We ran SevenNet-0 (machine-learned potential) on Fe1 Mn1 Pt6 in P4/mmm (remark: without LO-TO splitting) and found that its highest-frequency Γ mode without LO–TO splitting is 174 cm^-1.

When a sheet of AsSbSTe2 (+1.6% biaxial strain in its plane) is calculated with HSE06+D3(BJ) (remark: doubtful), the conduction band minimum below the vacuum level is 4.90 eV.

We ran PBE on Ge1 O8 Sn3 in C2/m and found that its m<sub>e</sub>* is 0.17 mₑ.

We ran PBE on Mo1 Si6 W2 in C222 and found that its E<sub>f</sub> is -0.34 eV/atom.

When O6 Pb2 Sn1 Ti1 in P4mm is calculated with LDA, the directional harmonic mean hole mass ⟨1/m<sub>h</sub>*⟩⁻¹ is 0.631 mₑ.

When rock-salt AgCl in Fm-3m is calculated with PBE, the cell volume per atom is 22.1 Å³/atom. Experiment gives it a volume of 21.33 Å³/atom (diffraction).

We ran revTPSS on Na2 O4 Pb1 Sn1 in P-6m2 and found that its calculated band gap is 0.00 eV.

When Cu6 Mo1 Nb1 in P-6m2 (under 4 GPa) is calculated with r²SCAN, the relative volume change is -2.079 %.

When Ca1 Mn1 S1 Se1 in Cm is calculated with PBE, the magnetization M is 0.00 μB/atom.

When Ag1 Cs1 O1 in I4/mmm is calculated with PET-OMAD-S (machine-learned potential), the cell volume per atom is 26.1 Å³/atom. Measurements on it find a volume of 26.96 Å³/atom (diffraction).

We ran GFN1-xTB (tight binding) on Ge1 Si1 in P3m1 (+0.75% [1-100]/[0001] shear strain) and found that its calculated direct gap E<sub>g</sub>,dir is 0.394 eV.

When SnGe in P63mc is calculated with PBE, the stiffness matrix element C44 is 24.17 GPa.

When Cd1 Cu3 Mg2 Sb4 in P-42m is calculated with r2SCAN+rVV10, the N(E) within ~0.2 eV of E<sub>F</sub> is 0.372 states/eV per atom.

We ran PBEsol on Mo1 N2 W1 in Pmm2 (under uniaxial strain of -3.6% in the [001] direction, other dimensions fixed) and found that its calculated band gap is 0.00 eV.

When C1 Cr2 Hf1 N2 in P3m1 is calculated with MACE-MPA-0 (machine-learned potential), the B<sub>0</sub> is 171 GPa.

When SnSi2O6 in C2 is calculated with GW (G0W0@PBE), the calculated band gap is 6.11 eV.

We ran PBEsol on stannite Cu<sub>2</sub>CdSiTe<sub>4</sub> (under 8 GPa) and found that its cell volume per atom is 24.4 Å³/atom.

We ran rSCAN on a two-dimensional crystal of Hf1 Pt1 S4 (biaxial in-plane strain ε = +1%) and found that its ΔE vs. the undeformed cell is 1.756 meV per atom and its average in-plane stress σ<sub>2D</sub> (+ tensile, − compressive) is 0.892 N/m.

When Ag1 Cl6 Rb2 Sc1 in P4/mmm is calculated with PBEsol, the calculated density is 3.277 g/cm³, the mean nearest-neighbour (NN) spacing is 2.696 Å, the cell length a is 7.356 Å, the unit cell dimension c is 5.025 Å and the average distance from the Rb site to its 12 nearest neighbors is 3.639 Å.

When Cd6 S5 Se1 in P3m1 is calculated with PBE, the cell volume per atom is 26.8 Å³/atom.

We ran rev-vdW-DF2 on Se1 Ta1 Te1 in P-6m2 and found that its E<sub>f</sub> is -0.53 eV/atom.

When NiPt in P-6m2 is calculated with PBEsol, the N(E) within ~0.2 eV of E<sub>F</sub> is 1.694 states/eV per atom, the mean Fermi velocity ⟨v<sub>F</sub>⟩ is 2.458 10⁵ m/s, the spin polarization around the Fermi energy is -74.31 % and the largest atomic spin magnetic moment is 0.801 Bohr magnetons. Measurements on Ni0.5Pt0.5 (alloy, Fm-3m) find an ordered moment of 0.28 μB (for Ni, magnetic diffuse neutron scattering).

When Cr1 Sn2 in Fddd is calculated with MACE-MPA-0 (machine-learned potential) (remark: not the ground state), the E<sub>f</sub> is 0.14 eV/atom.

We ran PBE+U on NiMn3O7 in R-3 and found that its largest atomic spin magnetic moment is 3.160 Bohr magnetons.

When Sb2 Se1 Te1 in P3m1 (biaxially strained by +2% in the (0001) plane) is calculated with PBE+D3(BJ), the cell volume per atom is 29.3 Å³/atom.

When 4H-SiC (uniaxial [1-100] strain of +2.4%) is calculated with non-SCC DFTB (tight binding), the wavenumber of the lowest-lying optical phonon at the Brillouin zone centre (negative if imaginary) is 195.3 cm^-1.

We ran LDA on Nb1 S2 Se2 W1 in P-6m2 and found that its N(E) within ~0.2 eV of E<sub>F</sub> is 0.475 states/eV per atom.

When Bi3 Sr4 in I-43d is calculated with PBE (remark: doubtful), the N(E) within ~0.4 eV of E<sub>F</sub> is 0.561 states/eV per atom.

We ran PBEsol on Cu1 O8 S2 Sb1 in Pm (remark: doubtful: the gap is so narrow that the bands may be crossed or inverted) and found that its calculated direct gap E<sub>g</sub>,dir is 0.258 eV.

We ran PBEsol on C2 Na2 Pd1 in P-3m1 (under biaxial strain of +2% in the (0001) plane, other dimensions fixed) (remark: without LO-TO splitting) and found that its highest-frequency Γ mode without LO–TO splitting is 1837 cm^-1. As measured, unstrained C2 Na2 Pd1 (P-3m1) has a highest zone-centre phonon of 1862 cm⁻¹ (powder, Raman).

When Ag3 Sn2 Zn3 in Pm (biaxially strained by +1% in the (010) plane) is calculated with r2SCAN+rVV10, the N(E) within ~0.2 eV of E<sub>F</sub> is 0.280 states/eV per atom.

When CaCd2Sb2 in P-3m1 is calculated with PET-OMAD-S (machine-learned potential) (remark: without LO-TO splitting), the highest-frequency Γ mode without LO–TO splitting is 166 cm^-1.